Simulation summary

[r²SCAN+rVV10] Zn4Be3H4Te5 (#81): V/N = 20.6 Å³/atom
[r2SCAN] η2-CuAl: V/N = 13.7 Å³/atom [experimental value: volume 14.03 Å³/atom (diffraction)]
[r2SCAN] ordered Ta2.5Nb0.5Ir2PtAl2Sb (#21): calculated bandgap = 0.29 eV
[HSE06] BP (#186): calculated minimum vertical gap between the valence and conduction bands = 4.01 eV, density = 3.00 g/cm^3, decomposition energy (negative if stable) = -300 meV/atom [experimental value: BP (F-43m): smallest direct gap 4.25 eV (film, photo- and electroreflectance); BP (cubic, F-43m): density 2.97 g/cm³ (theoretical density)]
[r²SCAN+U] AlTi15O32 (#69): V/N = 10.4 Å³/atom
[derived from HSE06, and from the study of self-trapping (r²SCAN, with the carrier's self-interaction removed), with any spin-orbit correction] RbKTiO2(O2) (#9): calculated separation of the self-trapped hole level from the CBM (any SOC correction included in the gap) = 2.18 eV
[r2SCAN] La7Cu6RhO21 (#148): enthalpy of formation = -2.28 eV atom⁻¹
[r²SCAN+U] ThV2O7 (#59): V/N = 17.6 Å³/atom [experimental value: ThV2O7 (Pna21): volume 14.23 Å³/atom (293 K, diffraction)]
[HSE06] CaZn(SO4)2 (#12): calculated bandgap = 7.01 eV
[r2SCAN] C15 LaNi2 (Fd-3m): K_0 = 110 GPa
[the study of a defect in HSE06 (with r²SCAN+rVV10's lattice and size correction)] TaS2Cl2 (C2/m), interstitial H: HSE06 donor charge transition level below the conduction band minimum = 2.19 eV, HSE06 defect acceptor level above the VBM = 0.92 eV, ionisation energy of the defect's deepest level with respect to the nearer band edge (HSE06) = 0.92 eV, E_f(H_i⁺, E_F = E_VBM) from HSE06 referenced to H2(g) = 1.57 eV
[r2SCAN] MnB (#63), (1 1 1)-oriented surface: surface energy per unit area = 2.39 J/m2